Compound, Space group, System, Method, Volume [Å³ per atom], experiment
Cu4InBi, P-6m2, at 12 GPa, PET-OMat-S (machine-learned potential), 15.2, -
Fe4Ni, C2/m, -1.5% biaxial strain in the (100) plane, PET-OMat-S (machine-learned potential), 11.4, -
Zr3Ti4N7, C2/m, +0.8% uniaxial strain along [001], PET-OMAD-S (machine-learned potential), 10.5, -
gallium arsenide, -, -, GGA-PBE, 24.0, volume 22.59 Å³/atom (diffraction)